DFT results

Co2Ni4PdPt (Pmmm) | EAM (force field) | volume per atom 12 Å³ per atom
Ni3P6Pb2Si3 (I-43m) | DFT-PBE | maximum site-projected spin moment 0.220 μB
18H-SiC (P3m1), -2% biaxial strain in the (11-20) plane | GFN1-xTB (tight binding) | theoretical smallest direct gap 3.037 eV; vs experiment: unstrained SiC (cubic, F-43m): smallest direct gap 6.0 eV (300 K)
Al2SSe (P-6m2) | DFT-HSE06 | theoretical smallest direct gap 3.223 eV
AgAu2Sn (Pmm2), uniaxial [010] strain of +2.4% | DFT-PBEsol (remark: doubtful: the k-mesh, or the interpolation on it, may be too coarse) | E(ε) − E(0) 1.965 meV atom⁻¹ | axial stress under uniaxial loading (tensile positive) 0.916 GPa
LaNiC2 (Amm2) | DFT-PBEsol | theoretical energy gap 0.0 eV; vs experiment: band gap 0 eV (CeNiC2 type, a metal, no gap)
AsCa3Sb (Pmm2), -1% (001) biaxial strain | RPBE | theoretical energy gap 0.8 eV
NbP (P6_3/mmc), atoms initially in the NiAs-type arrangement | DFT-r2SCAN (remark: doubtful: it includes the strain energy of another functional's geometry) | total energy with respect to the Pnma structure -73.46 meV atom⁻¹
ZnCr2O4 (I41/amd) | DFT-PBE | density 5.243 g/cm^3 | mean nearest-neighbour distance 1.992 angstrom | unit cell dimension a 5.967 angstrom | unit-cell parameter c 8.303 angstrom | mean bond length between the Zn site and its 4 nearest neighbours 1.987 angstrom; vs experiment: a = 5.888, c = 8.309 Å (5.4 K, synchrotron X-ray powder diffraction); ZnCr2O4 (Fd-3m): density 5290 kg/m³
HfTaO4 (R-3m) | MACE-MPA-0 (machine-learned potential) | volume per atom 11 Å³ per atom
Ag2Ge2O3 (R-3m) | DFT-PBEsol | volume per atom 14 Å³ per atom
Ba3O9Ti2Zr (Pmm2), +3.6% (001) biaxial strain | GLLB-SC (remark: doubtful) | reciprocal of the direction-averaged inverse hole effective mass 1.547 m_0
Co2Ru (C2/m) | DFT (LDA) | density of states within about 0.2 eV of the Fermi energy 1.645 states/eV per atom | degree of spin polarisation around E_F -9.74 % | maximum site-projected spin moment 1.127 μB
AlGaInO6Sc (R3) | GW (G0W0@PBE) | theoretical smallest direct gap 4.809 eV
Fe2IP (R-3m) | DFT-r2SCAN | density of states within about 0.2 eV of the Fermi energy 0.626 states/eV per atom | average Fermi velocity 2.572 10⁵ m/s | degree of spin polarisation around E_F -27.28 % | maximum site-projected spin moment 1.494 μB
As3Ca4Cd4Cl4P (P-6m2) | PET-OMAD-S (machine-learned potential) | volume per atom 27 Å³ per atom
C2HfSi (R3m) | LDA (VWN) (remark: doubtful) | average electron effective mass 0.56 m_0
Mo5N7W2 (P-6m2), +3% (0001) biaxial strain, out-of-plane dimension fixed | DFT-r2SCAN | mean nearest-neighbour distance 2.207 angstrom | minimum first-shell distance around N 2.186 angstrom | d_max from N to its first coordination shell 2.273 angstrom
Ge2NiRu (Pmc2_1), +1.2% (001) biaxial strain | vdW-DF-cx | density of states within about 0.2 eV of the Fermi energy 0.275 states/eV per atom
NiSi4Ti2V (Pm), lattice parameters set to ZrTi2NiSi4 values | DFT-PBE (remark: doubtful: the average over energy may be far from the value at the Fermi level itself, and can even change the other way) | density of states within about 0.2 eV of the Fermi energy 0.654 states/eV per atom
Rh2Ni3Al10 (P4/mmm) | DFT-r2SCAN | theoretical energy gap 0.0 eV
AsCr (P6_3/mmc) | DFT-PBE | enthalpy of formation -0.2 eV atom⁻¹
GaInO2 (P-6m2) | PBE+D4 | theoretical energy gap 0.0 eV
VSnS4, sheet, +1.5% biaxial strain in its plane | DFT-PBEsol | density of states within about 0.2 eV of the Fermi energy 0.405 states/eV per atom | degree of spin polarisation around E_F 56.46 % | maximum site-projected spin moment 0.700 μB | E(ε) − E(0) 3.970 meV atom⁻¹ | mean normal membrane stress (tension positive) 1.278 N/m